First-principles data

At the r2SCAN0 level, corundum-type Cr$_2$O$_3$ ((0001) plane strained biaxially by -3%) shows a computed smallest direct gap of 6.009 eV and a largest spin moment on one atom of 2.832 μB. In experiments on Cr2O3 (corundum, R-3c), the smallest direct gap is 3.2 eV (film, 300 K, UV-Vis-IR absorption). In experiments on unstrained Cr2O3 (corundum, R-3c), the ordered moment is 2.76 μB (for Cr, extrapolated to 0 K). According to HSE06@PBE, NaBe2BO3F2 (space group R32) (at 5 GPa) has a computed band gap of 8.91 eV. At the rev-vdW-DF2 level, ordered Sn$_{0.5}$Ge$_{0.5}$O (space group Cmc2$_1$, no. 36) shows a mean electron effective mass of 0.42 m_e. At the LDA level, a free-standing 2D crystal of MoReTe$_4$ shows a mean distance to the nearest neighbour of 2.673 Å, a height between the outermost atoms of 4.018 Å, a lattice constant a of 3.343 Å, a lattice constant b of 6.140 Å and a mean distance from the Te site to its 3 nearest neighbours of 2.713 Å. At the rigid-ion Morse (force field) level, LiNbO3-type MgSiO$_3$ shows a lowest optical phonon at the zone centre (negative if imaginary) of 200.7 cm⁻¹. At the GGA-PBEsol level, TaTiRu$_3$Co$_3$ (space group P4mm, no. 99) ((001) plane strained biaxially by -3%) shows a density of states within about 0.2 eV of the Fermi level of 1.141 states/eV per atom, an energy relative to the unstrained cell of 27.07 meV/atom and a mean in-plane stress, positive in tension of -11.59 GPa. According to HSE06@PBE, Li2WO4 (space group Fd-3m) (+2.4% biaxial strain in the (001) plane, other dimensions held) has a computed smallest direct gap of 6.508 eV. According to GGA-PBEsol, Co2NiSn2S2 (space group C2/m) has a volume of 15.2 Å³/atom. According to PBE+U, Cs$_2$LiVO$_4$ (space group Cmc2$_1$, no. 36) has a lattice constant a of 6.119 Å, a lattice constant b of 12.54 Å and a lattice constant c of 8.323 Å. Measurements on Cs2LiVO4 (Cmc21) find a = 6.105, b = 12.226, c = 8.155 Å (diffraction, on the paper's own axes). According to MACE-MPA-0 (machine-learned potential), ZnBC (space group P$\bar{6}$m2, no. 187) has a formation energy of 0.22 eV/atom. According to PET-OMat-S (machine-learned potential), AuGaSn (space group I4mm) has an elastic constant C11 of 63.09 GPa, an elastic constant C12 of 53.25 GPa, an elastic constant C13 of 56.14 GPa, an elastic constant C33 of 78.92 GPa and an elastic constant C44 of -1.04 GPa. According to rev-vdW-DF2, WHfS$_2$Se$_2$ (space group P3m1, no. 156) has a lattice constant a of 3.403 Å, a lattice constant c of 12.62 Å, a density of 7.666 g/cm³ and a mean distance to the nearest neighbour of 2.528 Å. According to r²SCAN, layered perovskite Sr$_2$Nb$_2$O$_7$ (space group Cmc2$_1$, no. 36) has a longest distance from Nb to its first shell of neighbours of 2.319 Å. At the LDA level, BePbF4 (space group Pnma) (at 1 GPa) (remark: doubtful) shows a hole mass (harmonic mean over directions) of 3.235 m_e. According to PET-OMat-S (machine-learned potential), Ni3Au3Sn2 (space group Pmm2) (remark: without LO-TO splitting) has a highest zone-center phonon frequency of 198 cm-1. At the GGA-PBEsol level, TiHfCN (space group R3m, no. 160) shows a resistivity times mean free path, ρλ (in the basal plane) of 9.809 10⁻¹⁶ Ω m² and a resistivity times mean free path, ρλ (along c) of 9.243 10⁻¹⁶ Ω m².